First-principles data

formula & space group & case & method & remark & result & lab value \\
\hline
TlY3 & #221 & +1.5% (111) biaxial strain & HSE & without LO-TO splitting & maximum zone-center phonon frequency (no LO-TO splitting) 166 cm⁻¹ & - \\
HfPbRb2Se4 & #1 & - & GGA-PBEsol & - & enthalpy of formation -1.12 eV atom⁻¹ & - \\
BAlN2 & Pca21 & -3% biaxial strain in the (001) plane & r²SCAN & - & unit-cell edge length a 4.665 angstrom; b 5.702 angstrom; unit-cell edge length c 4.547 angstrom; theoretical density 3.613 g cm⁻³; average distance from each atom to its closest neighbor 1.626 angstrom; shortest B–neighbor distance in the first coordination shell 1.552 angstrom & - \\
Sn2Pb3Si3 & Amm2 & +0.75% biaxial strain in the (001) plane & r²SCAN & - & average volume per atom 31.5 Å3/atom & - \\
Ni4La2Sb2CN & #12 & uniaxially strained by -0.75% along [010] & r2SCAN+SOC & - & mean density of states in a window of roughly ±0.2 eV centred on EF 0.676 states/eV per atom & - \\
chalcopyrite cadmium germanium diphosphide & - & - & r²SCAN & - & average volume per atom 22.5 Å3/atom & volume 22.15 Å³/atom (diffraction) \\
C14H24N2NiO15P4 & C2/c & +1% biaxial strain in the (001) plane & rVV10 & - & magnetic moment 0.03 μB/atom & - \\
TiIrCuIn & F-43m & +1.6% biaxial strain in the (111) plane, other dimensions held & MACE-MPA-0 (machine-learned potential) & - & total energy per atom referenced to zero strain 8.235 meV atom⁻¹; average in-plane stress (σxx + σyy)/2 (tensile > 0) 4.977 GPa & - \\
Sc6PSb5 & #12 & - & r²SCAN & - & theoretical density 5.170 g cm⁻³; average distance from each atom to its closest neighbor 2.813 angstrom; unit-cell edge length a 7.111 angstrom; b 12.29 angstrom; unit-cell edge length c 7.094 angstrom; β angle of the conventional unit cell 109.6 degrees & - \\
Pd2Ti & #139 & at 10 GPa & r²SCAN & - & unit-cell edge length a 3.195 angstrom; unit-cell edge length c 8.544 angstrom; theoretical density 9.926 g cm⁻³; average distance from each atom to its closest neighbor 2.632 angstrom; shortest Ti–neighbor distance in the first coordination shell 2.632 angstrom; maximum first-shell Ti–neighbour separation r_max 3.195 angstrom & Pd2Ti (MoSi2 type, I4/mmm) at ambient pressure: a = 3.24, c = 8.48 Å \\
Ti2V2SiGe & I4mm & - & GGA-PBEsol & - & enthalpy of formation -0.67 eV atom⁻¹ & - \\
Sn2Te3 & #166 & at the lattice parameters of Pt2Te3 & GGA-PBEsol & - & average distance from each atom to its closest neighbor 2.810 angstrom; ⟨d⟩ from the Sn site to its 6 NNs 2.813 angstrom & - \\
HgCdMgSe3 & #20 & - & r2SCAN+D4 & - & electron band mass 0.11 m_e & - \\
Mg4Ce2PtCu & Amm2 & - & GGA-PBEsol & - & magnetic moment 0.21 μB/atom & - \\
PbGe2S3 & #11 & - & vdW-DF2 & doubtful: it includes the strain energy of another functional's geometry & enthalpy of formation -0.31 eV atom⁻¹ & - \\
PtVS2Se2 & #6 & - & OFR2 & - & magnetic moment 0.17 μB/atom & - \\
ordered Ga0.6Al0.4P0.8As0.2 & #160 & +0.5% (0001) biaxial strain & GFN1-xTB (tight binding) & - & total energy per atom referenced to zero strain 0.504 meV atom⁻¹; average in-plane stress (σxx + σyy)/2 (tensile > 0) 0.719 GPa & - \\
chromium selenide bromide & #12 & at the lattice parameters of CrTeBr & r²SCAN & - & magnetic moment 1.00 μB/atom & - \\
Pd3MnTi4 & #123 & - & HSE & - & average volume per atom 14.8 Å3/atom & - \\
Au3Pd3V2 & #69 & - & r²SCAN & - & enthalpy of formation -0.18 eV atom⁻¹ & - \\
TaNbCo5Ni & P4/mmm & - & HSE & - & enthalpy of formation 0.20 eV atom⁻¹ & - \\
AlNiRh & #156 & - & r²SCAN & doubtful & magnetic moment 0.29 μB/atom & - \\
Nb6Pt7 & R-3m & - & vdW-DF2 & - & mean density of states in a window of roughly ±0.4 eV centred on EF 0.903 states/eV per atom & - \\
AlFeLa2S6 & #225 & - & GGA-PBEsol & - & enthalpy of formation -1.27 eV atom⁻¹ & - \\